{"formula": "TiVB2", "sg": "P2_1/m, monoclinic", "case": "superlattice with a 4 + 4 repeat", "xc": "SCAN+rVV10", "remark": "doubtful: it includes the strain energy of another functional's geometry", "energy of formation [eV/atom]": -0.87}
{"formula": "NbNiPt", "sg": "Pmmn, orthorhombic", "case": "superlattice with a 2 + 2 repeat", "xc": "r2SCAN", "volume [Å³/atom]": 14.4}
{"formula": "Ti2CoRhCu2", "sg": "Amm2, orthorhombic", "case": "superlattice with a 1 + 1 repeat", "xc": "SevenNet-0 (machine-learned potential)", "remark": "doubtful: it relaxed to a cell whose proportions differ from the given one's by over 8%", "volume [Å³/atom]": 13.4}
{"formula": "YGaSi2", "sg": "P4/mmm", "xc": "HSE06", "energy of formation [eV/atom]": -0.31}
{"formula": "RuPtCuAl3", "sg": "Cmmm", "case": "1 + 1 superlattice", "xc": "r2SCAN", "density of states within about 0.4 eV of the Fermi level [states/eV per atom]": 0.348}
{"formula": "CeAgGe", "sg": "P63mc", "xc": "MVS", "remark": "doubtful: the cells may be in different spin or electronic states, so their differences needn't come from the stated change", "largest spin moment on one atom [μB]": 0.978, "lab value": "ordered moment = 1.6 μB (for Ce, neutron powder diffraction)"}
{"formula": "cubic BaZrO3", "xc": "RPA@r²SCAN", "energy of formation [eV/atom]": -3.59, "lab value": "formation enthalpy = -1780 kJ/mol (298 K, Barin's thermochemical tables)"}
{"formula": "CoInSn", "sg": "P4/nbm, tetragonal", "case": "superlattice with a 2 + 2 repeat", "xc": "MACE-MPA-0 (machine-learned potential)", "shear modulus (Hill average) [GPa]": 45.08, "Young's modulus (Hill average) [GPa]": 115.1, "Poisson's ratio (Hill average)": 0.277, "longitudinal speed of sound in a polycrystal [km/s]": 4.101, "transverse speed of sound in a polycrystal [km/s]": 2.278, "elastic Debye temperature [K]": 284.9}
{"formula": "SnPbO2", "sg": "Pmm2, orthorhombic", "case": "superlattice with a 3 + 3 repeat", "xc": "HSE12s", "calculated band gap [eV]": 0.49}
{"formula": "Ag2ScInS4", "sg": "P222_1, orthorhombic", "case": "superlattice with a 2 + 2 repeat", "xc": "HSE06", "density [g/cm³]": 4.247, "mean distance to the nearest neighbour [Å]": 2.486, "lattice constant a [Å]": 5.877, "lattice constant b [Å]": 11.46, "lattice constant c [Å]": 5.851, "mean distance from In to its 4 nearest neighbours [Å]": 2.471}
{"formula": "Y2Co3RuSi4", "sg": "P-4m2, tetragonal", "xc": "PBEsol", "volume [Å³/atom]": 14.8}
{"formula": "SnSeS", "sg": "P-3m1, trigonal", "case": "superlattice with a 2 + 2 repeat", "xc": "rVV10", "volume [Å³/atom]": 25.3}
{"formula": "MgAsP", "sg": "C222, orthorhombic", "case": "superlattice with a 2 + 2 repeat", "xc": "r2SCAN", "bulk modulus [GPa]": 47}
{"formula": "PdNiGe", "sg": "P4/nmm, tetragonal", "xc": "r²SCAN-L", "calculated band gap [eV]": 0.00}
{"formula": "Ag2SnAsP", "sg": "P2/m, monoclinic", "case": "superlattice with a 1 + 1 repeat", "xc": "SevenNet-0 (machine-learned potential)", "shear modulus (Hill average) [GPa]": 16.03, "Young's modulus (Hill average) [GPa]": 43.85, "Poisson's ratio (Hill average)": 0.368, "longitudinal speed of sound in a polycrystal [km/s]": 3.377, "transverse speed of sound in a polycrystal [km/s]": 1.543, "elastic Debye temperature [K]": 185.5}
{"formula": "A15 Ta3Ge", "xc": "r2SCAN", "density [g/cm³]": 14.95, "mean distance to the nearest neighbour [Å]": 2.652, "lattice constant a [Å]": 5.152, "mean distance from Ta to its 14 nearest neighbours [Å]": 2.994, "lab value": "Ta3Ge (Fe3P type, I-4): density = 14.83 g/cm³ (X-ray density, X-ray powder diffraction)"}